* TiTaSi2 (P4/mmm): r2SCAN meta-GGA density of states within about 0.2 eV of the Fermi energy 0.574 states/eV per atom, Drude plasma energy ħω_p averaged over directions 6.301 eV, ħω_p,ab 6.507 eV, c-axis Drude plasma frequency 5.867 eV, direction-averaged resistivity scaling figure of merit (ρ_0λ) 8.408 10⁻¹⁶ Ω m², bulk resistivity × MFP, basal plane 8.152 10⁻¹⁶ Ω m²
* Zr2P2S (P-3m1): GGA-PBE density of states within about 0.2 eV of the Fermi energy 0.297 states/eV per atom
* B2 CoAl, at 12 gigapascals: DFT-LDA density of states within about 0.2 eV of the Fermi energy 0.346 states/eV per atom, average band velocity magnitude at E_F 3.290 10⁵ m/s
* cubic TaC, at 5 gigapascals: r2SCAN meta-GGA density of states within about 0.2 eV of the Fermi energy 0.298 states/eV per atom, average band velocity magnitude at E_F 10.12 10⁵ m/s, Drude plasma energy ħω_p averaged over directions 8.520 eV, direction-averaged resistivity scaling figure of merit (ρ_0λ) 6.940 10⁻¹⁶ Ω m² [observed: TaC (Fm-3m) at ambient pressure: plasma energy = 7.9 eV (fit to optical phase data)]
* hcp Zn (P6_3/mmc): WC (remark: doubtful) density of states within about 0.2 eV of the Fermi energy 0.176 states/eV per atom, average band velocity magnitude at E_F 14.61 10⁵ m/s
* TaZr2C2N (P3m1), cell parameters taken from HfZr2C2N: GGA-PBEsol density of states within about 0.2 eV of the Fermi energy 0.309 states/eV per atom, Drude plasma energy ħω_p averaged over directions 5.131 eV, ħω_p,ab 5.380 eV, c-axis Drude plasma frequency 4.593 eV, direction-averaged resistivity scaling figure of merit (ρ_0λ) 12.01 10⁻¹⁶ Ω m², bulk resistivity × MFP, basal plane 10.96 10⁻¹⁶ Ω m²
* rock salt ZrN, +0.5% [110] uniaxial strain: vdW-DF2 density of states within about 0.2 eV of the Fermi energy 0.374 states/eV per atom, average band velocity magnitude at E_F 9.304 10⁵ m/s, energy relative to the unstrained structure 0.272 meV/atom, longitudinal stress in uniaxial tension (+) or compression (−) 1.317 GPa
* alpha-Hf, (0001)-plane biaxial strain: +2%, cell clamped out of plane: AM05 density of states within about 0.2 eV of the Fermi energy 0.785 states/eV per atom, average band velocity magnitude at E_F 4.046 10⁵ m/s, energy relative to the unstrained structure 13.64 meV/atom, mean in-plane stress σ_∥ (positive = tensile) 4.952 GPa